compound & symmetry & system & theory & result & experiment \\
\hline
Co2NiAl & Fm-3m & +1.6% uniaxial strain along [111], other dimensions held & BEEF-vdW & N(E) within ~0.2 eV of EF 0.800 states/eV per atom; Fermi-surface average of vF 2.632 10⁵ m/s; degree of spin polarisation around EF -40.36 %; maximum local spin moment 1.151 Bohr magnetons; E(ε) − E(0) 3.063 meV/atom; tension-positive uniaxial stress 5.494 GPa & - \\
Pd2Co3Pt2Ni & I-4m2 & - & PET-OMat-S (machine-learned potential) & incompressibility 162 GPa & - \\
fcc Ag & - & - & MACE-MPA-0 (machine-learned potential) & volume 18.0 Å³ per atom & volume = 17.06 Å³/atom (diffraction) \\
Au5Zn3 & P4/mmm & +1% biaxial strain in the (001) plane & r2SCAN+D4 & volume 16.0 Å³ per atom & - \\
C18H12N2S2 & C2 & - & PBEsol+D3 & CBM effective mass 2.87 m_e & - \\
BaRuNi3O8 & R-3m & - & HSE06 & computed VBM–CBM gap 1.67 eV & - \\
scheelite SrWO4 & I41/a & -2.4% biaxial strain in the (110) plane & GGA-PBEsol & E(ε) − E(0) 7.454 meV/atom; avg. in-plane stress (+ = tension) -2.688 GPa & - \\
Ti4Ru2NiAl9 & P4mm & - & HSE06 & formation energy -0.48 eV per atom & - \\